First-principles data

| formula | symmetry | experimental value | method | remark | calculated VBM–CBM gap [eV] |
|---|---|---|---|---|---|
| Br6HgPb2 | P-1 | - | an optimally tuned hybrid with spin-orbit coupling | - | 3.98 |
| Sc2B2O5F2 | Cmmm | - | DFT (r2SCAN) | - | 5.14 |
| BiInSSe2 | R3m | - | r2SCAN+rVV10 | - | 1.05 |
| ice VIII (H2O) | - | H2O (ice, P63/mmc): optical gap = 7.4 eV (ultraviolet absorption edge) | hybrid DFT (HSE06) | - | 7.28 |
| AlBe2Cl3Te2 | C2 | - | r2SCAN+rVV10 | - | 3.84 |
| BiBr3 | P63/m | - | HSE06+D3 | - | 3.17 |
| CeLiPd6 | Fm-3m | - | DFT (r2SCAN) | - | 0.00 |
| CaO4W | P2/c | - | hybrid DFT (HSE06) | - | 4.91 |
| KCrF3 | I4/mcm | - | hybrid DFT (HSE06) | - | 3.46 |
| KNbS2 | P63/mmc | - | hybrid DFT (HSE06) | - | 1.36 |
| Se2TlY | R-3m | - | hybrid DFT (HSE06) | - | 1.75 |
| AlGa2InSb4 | Pmn21 | - | hybrid DFT (HSE06) | - | 0.74 |
| AgInSe4Si | I-4 | - | DFT (r2SCAN) | - | 1.73 |
| B3LuO8Si | P21/c | - | hybrid DFT (HSE06) | - | 7.66 |
| BH3Li | C2/c | - | hybrid DFT (HSE06) | - | 6.00 |
| Ba2O6SnTi | Fm-3m | - | hybrid DFT (HSE06) | - | 4.49 |
| H3ScTi | P4/nmm | - | DFT (r2SCAN) | - | 0.00 |
| NaLi3H4 | Cmmm | - | r2SCANh | - | 4.77 |
| CuPTi4 | P4/mcc | - | DFT (r2SCAN) | - | 0.00 |
| 4H-I2Pb | - | I2Pb (P63mc): band gap = 2.39 eV (film, differential reflectance) | hybrid DFT (HSE06) | - | 2.94 |
| HMoO5TlZn | P21 | - | DD-r2SCANH with spin-orbit coupling | - | 5.27 |
| AgScS2 | P3121 | - | DFT (r2SCAN) | - | 1.27 |
| SrRuPdAs2 | I-4m2 | - | DFT (PBEsol) | - | 0.00 |
| MgS2 | Ibam | - | r2SCAN+D3 | - | 2.12 |
| I2Si | Pnma | - | hybrid DFT (HSE06) | - | 1.74 |
| KSe2Sm | R-3m | - | hybrid DFT (HSE06) | 4f levels left out | 2.63 |
| HfITe | P-1 | - | optB86b-vdW | - | 0.00 |
| LaSbTe | Pnma | - | hybrid DFT (HSE06) | - | 0.00 |
| BeClI | C2/c | - | rev-vdW-DF2 | - | 4.07 |
| Ag6NaTe4 | I4/mmm | - | r2SCAN+rVV10 | - | 0.00 |
| S2SnTl2 | Fddd | - | hybrid DFT (HSE06) | - | 0.31 |
| N2NaNb | I-42d | - | r2SCAN+rVV10 | - | 2.77 |